Formula	Space group	Case	Functional	Remark	Result	measured
orthorhombic ZrSnGe2O8	Cmmm, no. 65	-	HSE06 hybrid DFT	-	calculated smallest direct gap 3.624 eV	-
rock salt InN	Fm-3m, no. 225	-	GFN1-xTB (tight binding)	without LO-TO splitting	top optical phonon 257 cm⁻¹	InN (F-43m): highest zone-centre phonon 457 cm⁻¹ (film, Raman scattering)
rhombohedral AuAlOSe	R3m, no. 160	-	PBE+D3(BJ)	-	energy of formation -1.06 eV per atom	-
tetragonal Ta2Se8I	I422, no. 97	-	PET-MAD-S 1.6 (machine-learned potential)	-	energy of formation -0.62 eV per atom	-
monoclinic ZrTiI8	C2, no. 5	under biaxial strain of -1.5% in the (100) plane	HSE06 hybrid DFT	-	calculated smallest direct gap 2.015 eV	-
monoclinic LaScO3	P2/m, no. 10	-	DFT (PBEsol)	-	mean electron mass 1.28 electron masses	-
orthorhombic TaWC2	Pmm2, no. 25	-	r2SCAN meta-GGA	-	lattice constant a 2.857 Å; lattice constant b 2.979 Å; lattice constant c 5.159 Å; density 14.71 g/cm³; mean distance to the nearest neighbour 2.216 Å	-
CrTiSiN	R3m	-1% biaxial strain in the (0001) plane	DFT (PBEsol)	-	net moment 0.15 μB per atom	-
Be3ZnS3Se	R3m	-	r2SCAN meta-GGA	-	bulk modulus 86 GPa	-
CaSO4	F-43m	-	WC	-	energy of formation -2.04 eV per atom	CaSO4 (alpha soluble): formation enthalpy -1425.2 kJ/mol
orthorhombic TaCoCu	Imma, no. 74	-	optB88-vdW	doubtful: it includes the strain energy of another functional's geometry	energy of formation -0.01 eV per atom	-
tetragonal NiO	P42/mmc, no. 131	-2% strain applied along the [100] axis	DFT (PBEsol)	-	energy relative to the unstrained cell 2.960 meV/atom; uniaxial stress, positive in tension -4.702 GPa	-